Calculated properties

Calculations on CsNaS in P4/nmm, tetragonal with PET-OMAD-S (machine-learned potential) yield an average κ_L at 300 K of 1.226 W/m-K, a lattice thermal conductivity κ_⊥ (normal to c) at 300 K of 1.354 W/m-K, a phonon thermal conductivity along the c-axis at 300 K of 0.972 W/m-K and a Tr(κ_L)/3 at 300 K with zero isotopic mass variance of 1.227 W/m-K.
Measurements on Ge (Fd-3m) find a thermal conductivity of 59.9 W/(m K) (near room temperature). Calculations on Ge with DFT (PBEsol) yield an average κ_L at 300 K of 51.17 W/m-K and a Tr(κ_L)/3 at 300 K with zero isotopic mass variance of 56.82 W/m-K.
With PET-OMAD-S (machine-learned potential), we obtain for Ge₂Si in Imm2, orthorhombic an average κ_L at 300 K of 44.86 W/m-K and a Tr(κ_L)/3 at 300 K with zero isotopic mass variance of 50.50 W/m-K.
Calculations on ordered Mg₀.₅Zn₀.₅S in I4̄2d, tetragonal with PET-OMAD-S (machine-learned potential) yield an average κ_L at 300 K of 12.91 W/m-K, a lattice thermal conductivity κ_⊥ (normal to c) at 300 K of 12.97 W/m-K, a phonon thermal conductivity along the c-axis at 300 K of 12.80 W/m-K and a Tr(κ_L)/3 at 300 K with zero isotopic mass variance of 13.27 W/m-K.
With r2SCAN meta-GGA, we obtain for SbNO in P3₂, trigonal (remark: doubtful: two programs disagree under PBEsol) an average κ_L at 300 K of 3.353 W/m-K, a lattice thermal conductivity κ_⊥ (normal to c) at 300 K of 2.704 W/m-K, a phonon thermal conductivity along the c-axis at 300 K of 4.651 W/m-K and a Tr(κ_L)/3 at 300 K with zero isotopic mass variance of 3.358 W/m-K.
As measured, unstrained GeTe (R3m) has a thermal conductivity of 1.75 W/(m K) (polycrystal, 295 K, less the electrons' part, laser flash). With PET-OMAD-S (machine-learned potential), we obtain for α-GeTe in R3m (-2.4% biaxial strain in the (10-10) plane) an average κ_L at 300 K of 6.446 W/m-K and a Tr(κ_L)/3 at 300 K with zero isotopic mass variance of 6.621 W/m-K.
With PET-OMAD-S (machine-learned potential), we obtain for CsCuO₂ in Cmcm, orthorhombic an average κ_L at 300 K of 3.283 W/m-K and a Tr(κ_L)/3 at 300 K with zero isotopic mass variance of 3.308 W/m-K.
With PET-MAD-S 1.6 (machine-learned potential), we obtain for LiBaSb in P6̄m2, hexagonal (remark: doubtful) an average κ_L at 300 K of 4.248 W/m-K, a lattice thermal conductivity κ_⊥ (normal to c) at 300 K of 4.421 W/m-K, a phonon thermal conductivity along the c-axis at 300 K of 3.900 W/m-K and a Tr(κ_L)/3 at 300 K with zero isotopic mass variance of 4.317 W/m-K.
With PET-OMat-S (machine-learned potential), we obtain for La2O2Se in P-3m1 (at 2 GPa) an average κ_L at 300 K of 9.198 W/m-K, a lattice thermal conductivity κ_⊥ (normal to c) at 300 K of 9.843 W/m-K, a phonon thermal conductivity along the c-axis at 300 K of 7.907 W/m-K and a Tr(κ_L)/3 at 300 K with zero isotopic mass variance of 9.372 W/m-K.
Calculations on ordered Na₂Se₀.₅S₀.₅ in P4/mmm, tetragonal (1 + 1 superlattice) with DFT (PBEsol) yield an average κ_L at 300 K of 3.576 W/m-K, a lattice thermal conductivity κ_⊥ (normal to c) at 300 K of 3.678 W/m-K, a phonon thermal conductivity along the c-axis at 300 K of 3.372 W/m-K and a Tr(κ_L)/3 at 300 K with zero isotopic mass variance of 3.602 W/m-K.
Measurements on BP (F-43m) find a thermal conductivity of 350 W/(m K) (300 K). With PET-OMAD-S (machine-learned potential), we obtain for zinc-blende BP in F4̄3m, cubic an average κ_L at 300 K of 435.9 W/m-K and a Tr(κ_L)/3 at 300 K with zero isotopic mass variance of 483.2 W/m-K.
Calculations on ordered CuGa₀.₅Al₀.₅O₂ in P3̄m1, trigonal (at 4 GPa) with PET-OMAD-S (machine-learned potential) yield an average κ_L at 300 K of 26.75 W/m-K, a lattice thermal conductivity κ_⊥ (normal to c) at 300 K of 26.99 W/m-K, a phonon thermal conductivity along the c-axis at 300 K of 26.26 W/m-K and a Tr(κ_L)/3 at 300 K with zero isotopic mass variance of 27.13 W/m-K.
Calculations on rock-salt SrTe in Fm3̄m, cubic with r2SCAN meta-GGA yield an average κ_L at 300 K of 10.14 W/m-K and a Tr(κ_L)/3 at 300 K with zero isotopic mass variance of 10.55 W/m-K.
With DFT (PBEsol), we obtain for ordered AgIn₀.₅Ga₀.₅O₂ in Pmma, orthorhombic (remark: doubtful) an average κ_L at 300 K of 10.88 W/m-K and a Tr(κ_L)/3 at 300 K with zero isotopic mass variance of 10.94 W/m-K.
Calculations on SrBrCl in P4/nmm, tetragonal (1 + 1 superlattice) with r2SCAN meta-GGA yield an average κ_L at 300 K of 1.541 W/m-K, a lattice thermal conductivity κ_⊥ (normal to c) at 300 K of 1.615 W/m-K, a phonon thermal conductivity along the c-axis at 300 K of 1.395 W/m-K and a Tr(κ_L)/3 at 300 K with zero isotopic mass variance of 1.545 W/m-K.
As measured, unstrained HfSiO4 (I41/amd) has a thermal conductivity of 13.3 W/(m K) (polycrystal, 97.6% dense, 303 K, laser flash and hot disk) and a thermal conductivity of 11 W/(m K) (polycrystal, 295 K). Calculations on zircon-type HfSiO₄ (+3% shear strain between [110] and [001]) with PET-MAD-S 1.6 (machine-learned potential) yield an average κ_L at 300 K of 19.90 W/m-K, a lattice thermal conductivity κ_⊥ (normal to c) at 300 K of 18.26 W/m-K, a phonon thermal conductivity along the c-axis at 300 K of 23.18 W/m-K and a Tr(κ_L)/3 at 300 K with zero isotopic mass variance of 20.05 W/m-K.
In experiments on YNiSb (F-43m), the thermal conductivity is 2.3 W/(m K) (300 K, lattice part). With r2SCAN meta-GGA, we obtain for YNiSb in F4̄3m, cubic an average κ_L at 300 K of 9.084 W/m-K and a Tr(κ_L)/3 at 300 K with zero isotopic mass variance of 9.322 W/m-K.
With r2SCAN meta-GGA, we obtain for ordered CdSe₀.₅S₀.₅ in P3m1, trigonal (1 + 1 superlattice) an average κ_L at 300 K of 8.901 W/m-K, a phonon thermal conductivity along the c-axis at 300 K of 8.576 W/m-K and a Tr(κ_L)/3 at 300 K with zero isotopic mass variance of 9.202 W/m-K.
As measured, unstrained CrSi2 (P6222) has a thermal conductivity of 10.6 W/(m K) (293 K), a thermal conductivity of 10.5 W/(m K) (single crystal, in the basal plane, 300 K, less the electrons' part) and a thermal conductivity of 14.5 W/(m K) (single crystal, along c, 300 K, less the electrons' part). Calculations on hexagonal CrSi₂ (-3.6% uniaxial strain along [0001]) with PET-OMAD-S+D3(BJ) (machine-learned potential) yield an average κ_L at 300 K of 30.49 W/m-K, a lattice thermal conductivity κ_⊥ (normal to c) at 300 K of 27.38 W/m-K, a phonon thermal conductivity along the c-axis at 300 K of 36.70 W/m-K and a Tr(κ_L)/3 at 300 K with zero isotopic mass variance of 31.76 W/m-K.
As measured, SnO2 (P42/mnm) has a thermal conductivity of 30.3 W/(m K) (ceramic, 311 K, 98% SnO2, bulk density 6.62 g/cm3). As measured, SnO2 (rutile, P42/mnm) has a thermal conductivity of 55 W/(m K) (in the basal plane). As measured, SnO2 (tetragonal, P42/mnm) has a thermal conductivity of 51.4 W/(m K) (single crystal, along c, 298 K, laser flash). Calculations on anatase-type SnO₂ with PET-OMat-S (machine-learned potential) yield an average κ_L at 300 K of 18.46 W/m-K, a lattice thermal conductivity κ_⊥ (normal to c) at 300 K of 19.29 W/m-K, a phonon thermal conductivity along the c-axis at 300 K of 16.81 W/m-K and a Tr(κ_L)/3 at 300 K with zero isotopic mass variance of 18.89 W/m-K.
With PET-MAD-S 1.6 (machine-learned potential), we obtain for wurtzite MgSe (-2.4% biaxial strain in the (10-10) plane) an average κ_L at 300 K of 20.12 W/m-K, a lattice thermal conductivity κ_⊥ (normal to c) at 300 K of 19.22 W/m-K, a phonon thermal conductivity along the c-axis at 300 K of 21.92 W/m-K and a Tr(κ_L)/3 at 300 K with zero isotopic mass variance of 21.89 W/m-K.
Calculations on Ge₂Sn in Imm2, orthorhombic with PET-OMAD-S (machine-learned potential) (remark: metallic, and in good metals electrons carry most of the heat; the lattice part leaves out scattering by electrons, so may be too high) yield an average κ_L at 300 K of 14.79 W/m-K and a Tr(κ_L)/3 at 300 K with zero isotopic mass variance of 15.60 W/m-K.
When GaN (wurtzite, P63mc) is measured, the thermal conductivity is 2.3 W/(cm K) (298 K). With r2SCAN meta-GGA, we obtain for rock-salt GaN (remark: doubtful: two programs disagree under PBEsol) an average κ_L at 300 K of 11.93 W/m-K and a Tr(κ_L)/3 at 300 K with zero isotopic mass variance of 12.00 W/m-K.
As measured, unstrained CdS (P63mc) has a thermal conductivity of 16 W/(m K) (300 K) and a thermal conductivity of 20 W/(m K) (along c, 300 K). As measured, unstrained CdS (greenockite, P63mc) has a thermal conductivity of 14 W/(m K) (in the basal plane). With PET-MAD-S 1.6 (machine-learned potential), we obtain for zinc-blende CdS in F-43m (+2% biaxial strain in the (111) plane) an average κ_L at 300 K of 16.65 W/m-K, a lattice thermal conductivity κ_⊥ (normal to c) at 300 K of 16.86 W/m-K, a phonon thermal conductivity along the c-axis at 300 K of 16.23 W/m-K and a Tr(κ_L)/3 at 300 K with zero isotopic mass variance of 17.48 W/m-K.